With HISS, we obtain for Mn4Bi3 (C2/m) a computed Eg of 0.00 eV.
Experimentally, CuSrO2 (Cmcm) has an optical gap of 1.42 eV (roughly, for light polarised along the Cu–O chains, at 300 K, by optical absorption and photoreflectance, on a single crystal). With MS1, we obtain for orthorhombic CuSrO2 (sheared by +3.38% between the [001] and [100] axes) a computed Eg of 0.00 eV.
Calculations on GaLaN2 (P3121, no. 152) with DFT-HSE06 yield a volume of 15.1 Å³/atom.
Calculations on CH8N4O4Te (P-1, no. 2) (under biaxial strain of +2% in the (100) plane, other dimensions fixed) with r2SCAN+rVV10 yield a direction-averaged hole mass mh (harmonic mean) of 2.739 m_e, a strain energy per atom of 1.178 meV/atom and an average in-plane normal stress (+ tensile, − compressive) of 0.991 GPa.